Calculated properties

PBEsol gives SnSc2SiO7 (Cm) a volumetric mass density of 4.090 g/cm^3, an average nearest-neighbour interatomic distance of 1.823 Å, a cell length a of 6.486 Å, a b of 8.738 Å, a c-axis lattice parameter of 5.103 Å and a β (conventional cell) of 101.8 degrees.

PBE gives SnZn4Ni5 (P4/mmm) a volumetric mass density of 8.656 g/cm^3, an average nearest-neighbour interatomic distance of 2.543 Å, a cell length a of 2.983 Å, a c-axis lattice parameter of 14.52 Å and a mean Sn-site bond distance (CN = 8) of 2.710 Å.

rev-vdW-DF2 gives Mo4SeS (P-3m1) a volumetric mass density of 8.471 g/cm^3, an average nearest-neighbour interatomic distance of 2.533 Å, a cell length a of 3.080 Å, a c-axis lattice parameter of 23.61 Å and a mean Mo-site bond distance (CN = 6) of 2.641 Å.

PBE predicts that ScAlN2 (Pmmn) has a volumetric mass density of 4.129 g/cm^3, an average nearest-neighbour interatomic distance of 2.089 Å, a cell length a of 3.025 Å, a b of 4.401 Å, a c-axis lattice parameter of 6.038 Å and a mean Al-site bond distance (CN = 6) of 2.112 Å.

PBEsol predicts that ZrTiBa2O6 (P4/mmm) has a volumetric mass density of 6.168 g/cm^3, an average nearest-neighbour interatomic distance of 2.175 Å, a cell length a of 4.106 Å, a c-axis lattice parameter of 8.141 Å and a mean Zr-site bond distance (CN = 6) of 2.079 Å.

r²SCAN predicts that AlGa2SbAs2 (Cm) has a volumetric mass density of 4.893 g/cm^3, an average nearest-neighbour interatomic distance of 2.487 Å, a cell length a of 13.67 Å, a b of 4.123 Å, a c-axis lattice parameter of 5.828 Å and a β (conventional cell) of 115.1 degrees.

PBE predicts that perovskite SnBaO3 has a volumetric mass density of 6.889 g/cm^3, an average nearest-neighbour interatomic distance of 2.266 Å, a cell length a of 4.185 Å and a mean Sn-site bond distance (CN = 6) of 2.092 Å. As measured, it has a density of 7.24 g/cm³ and a = 4.116 Å (cubic perovskite).

LDA predicts that rock-salt HfN (Fm-3m) has a volumetric mass density of 14.34 g/cm^3, a cell length a of 4.467 Å and a mean Hf-site bond distance (CN = 6) of 2.234 Å. In the lab, it shows a density of 13.6 g/cm³ (NaCl type) and a = 4.525 Å (rock-salt).

PBEsol gives In4MgP4O (P-43m) a volumetric mass density of 5.103 g/cm^3, an average nearest-neighbour interatomic distance of 2.337 Å, a cell length a of 5.876 Å and an average first-shell bond length around the In site of 2.204 Å.

r²SCAN predicts that Sr2BiNbO6 (I4/m) has a volumetric mass density of 6.423 g/cm^3, an average nearest-neighbour interatomic distance of 2.146 Å, a cell length a of 5.875 Å, a c-axis lattice parameter of 8.585 Å and a mean Sr-site bond distance (CN = 8) of 2.776 Å.

PBEsol predicts that Zn3Sb2O8 (P21/c) has a volumetric mass density of 5.423 g/cm^3, an average nearest-neighbour interatomic distance of 1.926 Å, a cell length a of 5.824 Å, a b of 8.739 Å, a c-axis lattice parameter of 7.705 Å and a β (conventional cell) of 117.6 degrees.

PBEsol gives CaF2 (Pnma) a volumetric mass density of 3.545 g/cm^3, an average nearest-neighbour interatomic distance of 2.299 Å, a cell length a of 5.904 Å, a b of 3.564 Å, a c-axis lattice parameter of 6.952 Å and a minimum pair distance r_min around Ca sites of 2.285 Å. When it is measured, a = 6.018, b = 3.614, c = 7.023 Å (single crystal, single-crystal X-ray diffraction, on the paper's own axes). When CaF2 (Fm-3m) is measured, the density is 3.18 g/cm³ (natural).

PBE predicts that Ga2LuLaO6 (P4/mmm) has a volumetric mass density of 7.923 g/cm^3, an average nearest-neighbour interatomic distance of 2.077 Å, a cell length a of 3.863 Å, a c-axis lattice parameter of 7.716 Å and a mean Lu-site bond distance (CN = 12) of 2.695 Å.

PBEsol gives Ru2SrCaO6 (Imm2) a volumetric mass density of 6.084 g/cm^3, an average nearest-neighbour interatomic distance of 2.052 Å, a cell length a of 5.459 Å, a b of 7.695 Å, a c-axis lattice parameter of 5.533 Å and a mean Ca-site bond distance (CN = 12) of 2.750 Å.

PBE gives cubic CsO4Cl (+0.8% equibiaxial strain in (001)) a volumetric mass density of 2.888 g/cm^3, an average nearest-neighbour interatomic distance of 1.788 Å, a shortest center-to-vertex distance in the Cs coordination polyhedron of 3.397 Å, a longest Cs–neighbour distance in the first coordination sphere of 3.442 Å and a strain component in the direction normal to (001) of -0.409 %. Experiment gives unstrained CsO4Cl (orthorhombic, Pnma) a density of 3.327 g/cm³ (277 K).

PBEsol gives NiFeSbBr (P3m1) a volumetric mass density of 7.560 g/cm^3, an average nearest-neighbour interatomic distance of 2.562 Å, a cell length a of 3.863 Å, a c-axis lattice parameter of 5.374 Å and a mean Sb-site bond distance (CN = 6) of 2.577 Å.

PBE predicts that MoAs (P63/mmc) has a volumetric mass density of 8.658 g/cm^3, an average nearest-neighbour interatomic distance of 2.561 Å, a cell length a of 3.355 Å, a c-axis lattice parameter of 13.45 Å and a mean As-site bond distance (CN = 6) of 2.565 Å.

PBE predicts that MnLiC2O6 (R32) has a volumetric mass density of 2.980 g/cm^3, an average nearest-neighbour interatomic distance of 1.469 Å, a cell length a of 4.648 Å, a c-axis lattice parameter of 16.26 Å and a mean Mn-site bond distance (CN = 6) of 2.074 Å.

r²SCAN predicts that PbHg5S3Se3 (Cm) has a volumetric mass density of 7.362 g/cm^3, an average nearest-neighbour interatomic distance of 2.610 Å, a cell length a of 15.63 Å, a b of 4.325 Å, a c-axis lattice parameter of 10.51 Å and a β (conventional cell) of 101.6 degrees.

PBEsol predicts that Cu2FCl (P4/mmm) has a volumetric mass density of 5.659 g/cm^3, an average nearest-neighbour interatomic distance of 2.229 Å, a cell length a of 3.457 Å, a c-axis lattice parameter of 4.459 Å and a mean Cu-site bond distance (CN = 6) of 2.373 Å.

PBEsol gives TiZr2HfSe8 (I-42m) a volumetric mass density of 6.273 g/cm^3, an average nearest-neighbour interatomic distance of 2.559 Å, a cell length a of 6.447 Å, a c-axis lattice parameter of 13.26 Å and an average first-shell bond length around the Se site of 2.612 Å.

PBEsol gives LuBr2 (Fm-3m) a volumetric mass density of 7.108 g/cm^3, an average nearest-neighbour interatomic distance of 2.939 Å, a cell length a of 6.788 Å and a mean Br-site bond distance (CN = 4) of 2.939 Å.

r²SCAN predicts that Ga4N3Sb (P3m1) has a volumetric mass density of 5.909 g/cm^3, an average nearest-neighbour interatomic distance of 2.047 Å, a cell length a of 3.172 Å, a c-axis lattice parameter of 14.27 Å and a mean Sb-site bond distance (CN = 4) of 3.056 Å.

PBEsol predicts that TiSiC2 (P3m1) (P3m1 ordering, 12% unlike pairs) has a volumetric mass density of 3.588 g/cm^3, an average nearest-neighbour interatomic distance of 1.936 Å, a cell length a of 3.186 Å and a c-axis lattice parameter of 21.05 Å.